According to HSE06, Cd<sub>3</sub>In<sub>3</sub>Bi<sub>3</sub>SeS<sub>2</sub> [Cm, monoclinic] has a cell volume per atom of 32 Å^3/atom.

At the MACE-MPA-0 (machine-learned potential) level, Cs<sub>2</sub>NaAsBr<sub>6</sub> [Fm-3m, cubic] shows a cell volume per atom of 36 Å^3/atom.

According to HSE06, CoCN<sub>2</sub> [P6<sub>3</sub>/mmc, hexagonal] ((0001) in-plane biaxial strain of -3%) has a cell volume per atom of 8 Å^3/atom.

At the SevenNet-0+D3(BJ) (machine-learned potential) level, TeO2 [Pmc21] shows a cell volume per atom of 14 Å^3/atom. As measured, TeO2 (P41212) has a volume of 14.70 Å³/atom (diffraction).

According to MACE-MPA-0 (machine-learned potential), CsSeO<sub>4</sub> [P-1, triclinic] has a cell volume per atom of 21 Å^3/atom.

According to PBEsol, VRh [P2/m, monoclinic] has a cell volume per atom of 13 Å^3/atom. Experiment gives VRh (P4/mmm) a volume of 13.58 Å³/atom (diffraction).

According to MACE-MPA-0 (machine-learned potential), Nb<sub>2</sub>FeMn [Fm-3m, cubic] has a cell volume per atom of 14 Å^3/atom.

According to MACE-MPA-0 (machine-learned potential), NiAs-type NbS [P63/mmc] (+1% uniaxial strain along [1-100]) has a cell volume per atom of 16 Å^3/atom. In the lab, unstrained NbS (P63/mmc) shows a volume of 15.42 Å³/atom (diffraction).

According to HSE06, Cd3ZnSe4 [I-42m] has a cell volume per atom of 27 Å^3/atom.

At the PBEsol level, ZrNbAl<sub>4</sub> [F-43m, cubic] shows a cell volume per atom of 16 Å^3/atom.

At the CHGNet 0.3.0 (machine-learned potential) level, BaSrMgMoO<sub>6</sub> [F-43m, cubic] (P = 10 GPa) shows a cell volume per atom of 12 Å^3/atom.

At the PBEsol level, Mg<sub>3</sub>CdTeS<sub>3</sub> [R3m, rhombohedral] (-1% [11-20] uniaxial strain) shows a cell volume per atom of 25 Å^3/atom.

According to HSE06+D3(BJ), ordered TaSe<sub>0.75</sub>S<sub>1.25</sub> [Cm, monoclinic] has a cell volume per atom of 19 Å^3/atom.

According to HISS, cubic MgO<sub>2</sub> has a cell volume per atom of 9 Å^3/atom.

At the HSE06 level, KCuGaBO4 [I-4] shows a cell volume per atom of 11 Å^3/atom.

At the HISS level, Sc<sub>2</sub>Ag<sub>2</sub>AlIn [Pm, monoclinic] shows a cell volume per atom of 20 Å^3/atom.

According to PET-OMat-S (machine-learned potential), BeZnS<sub>2</sub> [P-4m2, tetragonal] ((001) in-plane biaxial strain of +3%) has a cell volume per atom of 18 Å^3/atom.

At the AM05 level, SiPtO<sub>4</sub> [P2/m, monoclinic] shows a cell volume per atom of 9 Å^3/atom.

At the TM level, Zr2CSb [P63/mmc] shows a cell volume per atom of 18 Å^3/atom.

According to HSE06+D3(BJ), Sc<sub>5</sub>N<sub>4</sub> [R-3m, rhombohedral] has a cell volume per atom of 12 Å^3/atom.

According to PBEsol, VMn2Si [Fm-3m] (at 7.5 GPa) has a cell volume per atom of 11 Å^3/atom.

At the LDA level, PbZn3SeTe3 [Pmm2] shows a cell volume per atom of 29 Å^3/atom.

According to PBEsol, TiTaB<sub>2</sub> [Amm2, orthorhombic] has a cell volume per atom of 11 Å^3/atom.

According to PBEsol, TiCuAl<sub>2</sub> [P4/mmm, tetragonal] has a cell volume per atom of 14 Å^3/atom.